First-principles data

## TeSe2 in C2, #5, [010] axis strained uniaxially by +0.8%
HSE06+D3 results
lattice parameter along the a axis: 8.002 Å
unit cell dimension b: 4.412 Å
cell parameter along the c axis: 5.202 Å
ρ: 5.165 g cm⁻³
average nearest-neighbour interatomic distance: 2.440 Å
minimum first-shell distance around Se: 2.380 Å

## TlLiGeF6 in P312, #149
r2SCAN+SOC results
ΔHf: -2.67 eV per atom

## ZrSn2F8 in C2/m, #12, +1.2% (001) biaxial strain
hybrid DFT (HSE06) results
calculated energy band gap: 5.05 eV

## Ni3Ca2 in P-3m1, #164
DFT (PBEsol) results
mean atomic volume: 21.7 Å^3/atom

## Bi5Sn2Ga2Zn2Sb in C2, #5
DFT (PBEsol) results
ΔHf: 0.09 eV per atom

## Mn3Mo in Immm
PBEsol+SOC results
magnetization M: 0.83 μB/atom

## Ga4Bi3As in R3m
DFT (r2SCAN) results
N(E) within ~0.2 eV of EF: 0.076 states/eV per atom

## ordered Bi2Se0.5Te2.5 in R-3m, #166, [1-100] axis strained uniaxially by +0.8%
r2SCAN+rVV10 results
mean atomic volume: 34.0 Å^3/atom

## LiNbO3-type TaLiO3
DFT (PBEsol) results
mean atomic volume: 10.5 Å^3/atom
expt.: volume 10.57 Å³/atom (293 K, diffraction)

## coloradoite (HgTe)
DFT (r2SCAN) results
ρ: 7.673 g cm⁻³
average nearest-neighbour interatomic distance: 2.847 Å
lattice parameter along the a axis: 6.574 Å
avg. distance from Hg to its 4 NNs: 2.847 Å
expt.: density 8.21 g/cm³ (zincblende), a = 6.453 Å (zincblende, 300 K)

## BeCa3N2O in P4/mmm, #123
PET-OMAD-S (machine-learned potential) results
single-crystal elastic constant C44: 26.46 GPa
Hill-averaged Poisson ratio: 0.282
aggregate compressional wave velocity VP: 7.360 km s⁻¹
speed of sound (shear waves, polycrystal): 4.056 km s⁻¹
elastic-constant Debye temperature TD: 558.8 K

## NbMn4Pb in F-43m
rSCAN results
magnetization M: 2.17 μB/atom